InGaScAlO6 (No. 146) | WC | ΔEf: -2.56 eV per atom
Ag2KVF6 (Fm-3m) | RPBE (remark: doubtful: it includes the strain energy of another functional's geometry) | ΔEf: -1.95 eV per atom
GaSe, sheet | GGA-PBE | unit-cell parameter a: 3.820 Å | nearest-neighbor distance averaged over all atoms: 2.489 Å | separation of the outermost nuclei along the surface normal: 4.836 Å
Al8Se5S3 (Pm), +0.8% biaxial strain in the (001) plane | PET-OMat-S+D3(BJ) (machine-learned potential) | V/N: 23.7 Å3/atom
EuRu4Ni5Si4 (No. 140) | PBE+U | maximum local spin moment: 6.670 μB
GaAs, under +4.5% shear between [110] and [001] | MACE-MPA-0 (machine-learned potential) | energy difference ΔE with respect to the unstrained lattice: 6.831 meV per atom | σ_shear: 2.053 GPa
In3GaN3As (No. 156) | SevenNet-0 (machine-learned potential) (remark: doubtful: it relaxed to a cell whose proportions differ from the given one's by over 8%; without LO-TO splitting) | highest optical phonon frequency at Γ: 481 cm-1
Nb2V2CN3 (Cm), -1% uniaxial strain along [001] | GGA-PBE | V/N: 10.0 Å3/atom
ordered CdSe0.25Te0.75 (No. 9) | GLLB-SC | calculated energy gap: 1.27 eV
LaLuGa2O6 (No. 121) | SevenNet-l3i5 (machine-learned potential) | ΔEf: -2.62 eV per atom
ordered Ta0.4Nb0.6As (No. 12) | GGA-PBEsol | density of electronic states g(E) within roughly 0.2 eV on either side of the Fermi level: 0.602 states/eV per atom
half-Heusler TiCoSb (No. 216), +2.4% (111) biaxial strain, out-of-plane dimension fixed | GW (G₀W₀@PBE) | calculated direct band gap: 1.826 eV
ScF3 (No. 225) | PET-OMAD-S (machine-learned potential) (remark: without LO-TO splitting) | highest optical phonon frequency at Γ: 451 cm-1; vs experiment: ScF3 (Pm-3m): highest zone-centre phonon = 520 cm⁻¹ (powder, infrared absorption band)
LaVO3 (No. 167) | AM05 | density of electronic states g(E) within roughly 0.2 eV on either side of the Fermi level: 0.586 states/eV per atom | spin polarisation near the Fermi level: 84.88 % | maximum local spin moment: 1.681 μB; vs experiment: LaVO3 (distorted perovskite): ordered moment = 1.3 μB (for V, 4.2 K, neutron diffraction)
YNbO4 (No. 115), pressure: 15 GPa | vdW-DF (remark: doubtful) | CBM effective mass: 0.62 m0
GeTiO4 (No. 216), -3% (001) biaxial strain | B3LYP | calculated energy gap: 6.22 eV